When Ta (Im-3m) is measured, the volume is 18.01 Å³/atom (diffraction). bcc Ta was studied in DFT (PBEsol), where its atomic volume equals 17.7 Å³/atom.